We ran PBEsol on Cl_{C} in Zr3AlC2 MAX phase (site fraction 1/12) and found that its D(E) averaged from about 0.4 eV below to about 0.4 eV above E_F is 0.347 states/eV per atom.
When PuI3 (Cmcm) is calculated with rVV10, the a is 4.264 Å, the cell parameter along the b axis is 14.10 Å, the c is 10.04 Å, the D_calc is 6.873 g/cm³, the mean NN distance is 3.200 Å and the average layer-to-layer distance is 7.050 Å. Experimentally, PuI3 (Cmcm) has a = 4.33 Å (powder, Debye-Scherrer X-ray diffraction, on the paper's own axes) and a density of 6.92 g/cm³.
When the (001) surface of germanium (P42/mnm) (10.0 Å thick hydrogen-passivated film) is calculated with PBEsol, the calculated VBM–CBM gap is 1.35 eV.
When a neutral Y vacancy in YFeSi (P4/nmm) (24-atom cell, from the pure elements) is calculated with WC (remark: doubtful: it includes the strain energy of another functional's geometry), the E_form is 3.76 eV.
We ran PBEsol on Ba4C2N4Br2ICl (P1) (remark: doubtful: it relaxed to a cell whose proportions differ from the given one's by over 8%) and found that its hole effective mass (harmonic mean over directions) is 2.732 mₑ and its enthalpy of mixing ΔH_mix from the Cm end members Ba2CN2BrI and Ba2CN2BrCl is 2.969 meV atom⁻¹.
We ran WC on Lu substituting for La (next to 4 Ag and 8 Si) in La2AgSi3 (Fmmm) (1 in 8) and found that its D(E) averaged from about 0.4 eV below to about 0.4 eV above E_F is 0.406 states/eV per atom.
When the (100) surface of CaAg2Ge2 (I4/mmm) (d_slab = 4.3 Å) is calculated with r2SCAN, the mean NN distance is 2.632 Å, the slab thickness d between the centres of the outermost atoms is 2.444 Å and the separation of the closest pair of atoms is 2.464 Å.
When HfTa2NbC4 (R3m) is calculated with PET-OMAD-S (machine-learned potential), the cell volume per atom is 11.2 Å³ per atom.
We ran r2SCAN on InHf3Zr2N4 (Cm) and found that its D(E) averaged from about 0.4 eV below to about 0.4 eV above E_F is 0.435 states/eV per atom and its enthalpy of mixing ΔH_mix from the C2/m end members InHf5N4 and InZr5N4 is -9.804 meV atom⁻¹.
When the (010) surface of Co5PdNi6 (Cmmm) (d_slab = 5.2 Å) is calculated with r2SCAN, the E_surf is 2.53 J/m2.
We ran PET-OMat-S (machine-learned potential) on K3Au3As2 (R-3m) and found that its cell volume per atom is 29.3 Å³ per atom.
We ran rev-vdW-DF2 on the (001) surface of tetragonal CsO2 (I4/mmm) (10.7 Å film) (remark: doubtful: it includes the strain energy of another functional's geometry) and found that its E_surf is 0.19 J/m2.
When RuIr3S8 (R-3) is calculated with r2SCAN, the D_calc is 8.407 g/cm³, the mean NN distance is 2.343 Å, the a is 8.039 Å, the c is 9.890 Å, the mean Ir–neighbor distance (6 nearest neighbors) is 2.358 Å and the mean Ru–neighbor distance (6 nearest neighbors) is 2.342 Å.
We ran r2SCAN+SOC on Na_{Al} in fluorite-type purple plague (doped with 6.25% sodium) and found that its D(E) averaged from about 0.4 eV below to about 0.4 eV above E_F is 0.309 states/eV per atom.
We ran PBEsol on the (100) surface of K2CuVS4 (Fddd) (d_slab = 5.3 Å) and found that its conduction band minimum below the vacuum level is 3.62 eV.
When La2RhNi3Si4 (P-4m2) is calculated with r2SCAN, the D(E) averaged from about 0.4 eV below to about 0.4 eV above E_F is 0.540 states/eV per atom.